Calculated properties

Task: estimate the r2SCAN result for KNaSiF6 (No. 129).
Answer: volume 14.4 Å³ per atom
Experimentally, KNaSiF6 (Pnma) has a volume of 13.94 Å³/atom (diffraction).

Q: What does r²SCAN+rVV10 give for RbGd2AgS4 (Cmcm)?
A: The volume is 24.8 Å³ per atom.